Computed values

Formula, Symmetry, Case, Method, Remark, Result, expt.
NaSrIn3P4, P-43m, "neutral In-on-Na antisite, 36-atom cell", PBE, -, mean radial displacement of the defect's first coordination shell (positive outward) -0.119 Å; maximum host-atom displacement 0.141 Å, -
cubic CdTe, -, "(110) surface, 9.4 Å film", PBE, -, ionization energy 5.3 eV, ionisation energy 5.8 eV ((110) face)
rhombohedral GaInO3, "R3c, rhombohedral", -, PET-OMat-S (machine-learned potential), -, atomic volume 12 Å³/atom, GaInO3 (P63/mmc): volume 11.42 Å³/atom (diffraction)
rocksalt HLi, -, "(001) surface, 16.1 Å film", rSCAN, -, ionization energy 4.4 eV, -
HfTi3S8, P-3m1, -, rev-vdW-DF2, -, E_form -1.6 eV atom⁻¹, -
cubic O6Sr2TiZr, "Fm-3m, cubic", -, r2SCAN, -, atomic volume 13 Å³/atom, -
monoclinic LuO3Sc, "C2/m, monoclinic", "(001) surface, 11.7 Å film", PBEsol, -, surface energy γ 1.0 J/m2, -
trigonal Al3N2P, "P3m1, trigonal", "neutral lithium interstitial (Li_i), 24-atom cell, from the pure elements", PET-MAD-S 1.6 (machine-learned potential), -, E_form 0.3 eV, -
CuClBr, Cm, "sheet, 5 layers", PBE+D3(BJ), doubtful, work function Φ 6.5 eV, -
hexagonal GaRu3, "P6_3/mmc, hexagonal", "(0001) surface, 8.6 Å film", PBEsol, -, calculated energy gap 0.0 eV, -
L10 PdZn, -, "(101) surface, 8.9 Å film", r2SCAN, -, work function Φ 4.7 eV, -
Mg4ZnHg3Se2Te6, Cm, -, PBEsol+D3(BJ), doubtful: it includes the strain energy of another functional's geometry, E_form -0.4 eV atom⁻¹, -
rhombohedral ordered W0.8Mo0.2, "R-3m, rhombohedral", "(0001) surface, 13.7 Å film", PBEsol, -, calculated energy gap 0.0 eV, -
tetragonal Al5AuW2, "P4/mmm, tetragonal", "zinc atom occupying a gold lattice site (ZnAu), 1 in 4", PBE, -, a-axis length 3.872 Å; lattice parameter c 8.289 Å; average bond length at the dopant site (12 nearest neighbors) 2.748 Å; atomic volume change ΔΩ/Ω0 -1.225 %, -
K2TlLi3I3Br3, Cm, -, PET-MAD-S 1.6 (machine-learned potential), -, atomic volume 31 Å³/atom, -
SnGe2N4, P21/m, "neutral Ge vacancy (site 1 of 2), 28-atom cell", r2SCAN+rVV10, -, total spin magnetic moment of the cell 4 μ_B; maximum local spin moment 0.657 μ_B, -